Simulation summary

Sb2Se2Te (R3m), sheet, 3 layers | HSE | calculated electronic band gap 0.19 eV
PtNiSi2 (P4mm, no. 99), (110) facet, 4.6 Å thick | LDA | calculated electronic band gap 0.00 eV
KAg2AsO4 (I-42m), (100) surface, 14.7 Å film | GGA-PBEsol | calculated electronic band gap 0.36 eV
cesium chloride (CsCl) (Pm-3m, no. 221), (110) facet, 11.2 Å thick | PBE+D4 | calculated electronic band gap 4.22 eV [measured: bulk CsCl (CsCl type, Pm-3m): band gap = 8.3 eV (mostly low-temperature values)]
LaSO (Cmce, no. 64), (110) facet, 10.7 Å thick | HSE06+D3(BJ) | calculated electronic band gap 2.81 eV [measured: bulk LaSO (Cmce): band gap = 2.56 eV (powder, diffuse reflectance)]
GaBP2 (P-4m2, no. 115) | HSE06@PBE | calculated electronic band gap 1.06 eV
ZrTa2C3 (P2_1/m, no. 11), (100) facet, 16.6 Å thick | r²SCAN+D3(BJ)-ATM | calculated electronic band gap 0.00 eV
Ga3P2Sb (Imm2, no. 44), (010) facet, 18.2 Å thick | GGA-PBEsol | calculated electronic band gap 0.44 eV [measured: Ga3P2Sb (alloy, F-43m): band gap = 1.7 eV (film, spectroscopic ellipsometry)]